First-principles data

With r²SCAN, we obtain for K2CoMnS4 [F222] a largest atomic moment of 3.15 μB and a magnetisation of 0.00 T.
Calculations on Gd3SbO3 [C2/m, #12] with GGA-PBE yield a largest atomic moment of 6.74 μB, a magnetisation of 0.00 T and a lead of parallel spins over the best other order of -11 meV per magnetic atom.
Calculations on BaHgCrF4 [P4/nmm] with r2SCAN+U yield a largest atomic moment of 2.95 μB, a magnetisation of 0.00 T and a lead of parallel spins over the best other order of -3 meV per magnetic atom.
With r2SCAN+U, we obtain for MnB2O4 [C2/c] a largest atomic moment of 4.25 μB, a magnetisation of 0.00 T and a lead of parallel spins over the best other order of -25 meV per magnetic atom.
With r²SCAN, we obtain for Li3FeVO5 [Cm, #8] a largest atomic moment of 3.78 μB, a magnetisation of 0.00 T and a lead of parallel spins over the best other order of -89.7 meV per magnetic atom.
With r2SCAN+U, we obtain for Ba3NiO4 [R3c, #161] (remark: the magnetic order is undecided) a largest atomic moment of 1.47 μB, a magnetisation of 0.16 T and a lead of parallel spins over the best other order of 0.0 meV per magnetic atom.
Calculations on LiCrO(AsO4) [Pc, #7] with r2SCAN+U (remark: the magnetic order is undecided) yield a largest atomic moment of 1.55 μB, a magnetisation of 0.25 T and a lead of parallel spins over the best other order of -0.1 meV per magnetic atom.
Calculations on TiVNi2Sb2 [I-42d] with r²SCAN (remark: the magnetic order is undecided) yield a largest atomic moment of 2.28 μB, a magnetisation of 0.00 T, a size of the spin polarisation at Fermi level of 0.0 % and a lead of parallel spins over the best other order of -2 meV per magnetic atom.
With r²SCAN, we obtain for HgPd2F6 [Pmn2_1, #31] a largest atomic moment of 1.31 μB, a magnetisation of 0.00 T and a lead of parallel spins over the best other order of -164 meV per magnetic atom.
With HSE, we obtain for CsGdZnTe3 [Cmcm, #63] a largest atomic moment of 7.04 μB and a magnetisation of 0.36 T.
Calculations on LiCo2O3 [P-3m1, #164] with r2SCAN+U+rVV10 yield a largest atomic moment of 2.31 μB, a magnetisation of 0.00 T, a size of the spin polarisation at Fermi level of 0.0 % and a lead of parallel spins over the best other order of -15 meV per magnetic atom.
Calculations on Y3Fe4S8 [C2, #5] with r²SCAN yield a largest atomic moment of 3.48 μB, a magnetisation of 0.00 T and a lead of parallel spins over the best other order of -3 meV per magnetic atom.
Calculations on VF2 [P-3m1] with r2SCAN+U yield a largest atomic moment of 2.28 μB, a magnetisation of 0.00 T and a lead of parallel spins over the best other order of -7 meV per magnetic atom.
In experiments on VBO3 (R-3c), the saturation moment per atom is 0.362 μB (single crystal, static magnetisation). Calculations on VBO3 [P-1] with GGA-PBE yield a largest atomic moment of 0.62 μB, a magnetisation of 0.00 T and a lead of parallel spins over the best other order of -31 meV per magnetic atom.
Calculations on TiV2Al [P4_2/mmc, #131] with GGA-PBE yield a largest atomic moment of 0.40 μB, a magnetisation of 0.00 T, a size of the spin polarisation at Fermi level of 0.0 % and a lead of parallel spins over the best other order of -2.5 meV per magnetic atom.
With r2SCAN+U, we obtain for CrBrCl [I4_1md, #109] a largest atomic moment of 3.47 μB, a magnetisation of 0.00 T and a lead of parallel spins over the best other order of -9 meV per magnetic atom.
Calculations on Mn2Fe4AlS8 [Amm2, #38] with r²SCAN (remark: the magnetic order is undecided) yield a largest atomic moment of 4.07 μB, a magnetisation of 0.34 T, a size of the spin polarisation at Fermi level of 100 % and a lead of parallel spins over the best other order of -269 meV per magnetic atom.
Calculations on CoVO3F [Pc, #7] with r2SCAN+U yield a largest atomic moment of 2.58 μB, a magnetisation of 0.00 T and a lead of parallel spins over the best other order of -2 meV per magnetic atom.
With r²SCAN, we obtain for Co2P [Pnma] a largest atomic moment of 1.31 μB, a magnetisation of 0.00 T, a size of the spin polarisation at Fermi level of 0.0 % and a lead of parallel spins over the best other order of -39 meV per magnetic atom.
With r2SCAN+U, we obtain for Cs2V2F11 [I4/mmm, #139] (remark: the magnetic order is undecided) a largest atomic moment of 0.41 μB, a magnetisation of 0.04 T, a size of the spin polarisation at Fermi level of 100 % and a lead of parallel spins over the best other order of 0.0 meV per magnetic atom.
Calculations on CaMnN2 [Fdd2] with r²SCAN yield a largest atomic moment of 2.54 μB, a magnetisation of 0.70 T, a size of the spin polarisation at Fermi level of 100 % and a lead of parallel spins over the best other order of 5.9 meV per magnetic atom.
With r²SCAN, we obtain for Cs3W2Br9 [R3m, #160] a largest atomic moment of 1.32 μB, a magnetisation of 0.00 T and a lead of parallel spins over the best other order of -176 meV per magnetic atom.
Calculations on CsFeS2 [Immm, #71] with r²SCAN yield a largest atomic moment of 3.27 μB, a magnetisation of 0.00 T and a lead of parallel spins over the best other order of -603 meV per magnetic atom.
With r2SCAN+rVV10, we obtain for FeH(OH)F2·H2O [Cm] a largest atomic moment of 3.93 μB, a magnetisation of 0.00 T and a lead of parallel spins over the best other order of -111.2 meV per magnetic atom.
As measured, RbMnCl3 (phase not stated) has an ordered moment of 4.2 μB (for Mn, 4.2 K, from (102) magnetic line, neutron diffraction). With r2SCAN+U, we obtain for RbMnCl3 [P6_322, #182] a largest atomic moment of 4.51 μB, a magnetisation of 0.00 T and a lead of parallel spins over the best other order of -16 meV per magnetic atom.
Calculations on V2RuRh [Pmmm, #47] with r²SCAN yield a largest atomic moment of 0.77 μB, a magnetisation of 0.00 T, a size of the spin polarisation at Fermi level of 14 % and a lead of parallel spins over the best other order of -25 meV per magnetic atom.
Calculations on Cs2YbHgF6 [Fm-3m] with r²SCAN yield a largest atomic moment of 0.80 μB.
With r2SCAN+U, we obtain for MgFeF4 [Cmmm] (remark: the magnetic order is undecided) a largest atomic moment of 3.48 μB, a magnetisation of 0.00 T and a lead of parallel spins over the best other order of 0.0 meV per magnetic atom.
Calculations on Cs2CrBr4 [P4/mmm] with r2SCAN+U yield a largest atomic moment of 3.54 μB, a magnetisation of 0.00 T and a lead of parallel spins over the best other order of -5 meV per magnetic atom.
In the lab, MnF2 (rutile, P42/mnm) shows an ordered moment of 5 μB (for Mn). With GGA-PBE, we obtain for MnF2 [Fm-3m] a largest atomic moment of 4.33 μB, a magnetisation of 0.00 T and a lead of parallel spins over the best other order of -26 meV per magnetic atom.
With r2SCAN+U, we obtain for VTcBr4Cl2 [C2, #5] a largest atomic moment of 2.39 μB, a magnetisation of 0.00 T and a lead of parallel spins over the best other order of -33 meV per magnetic atom.
Calculations on SrMoO3 [C2/m, #12] with r2SCAN+U yield a largest atomic moment of 1.03 μB, a magnetisation of 0.00 T and a lead of parallel spins over the best other order of -104 meV per magnetic atom.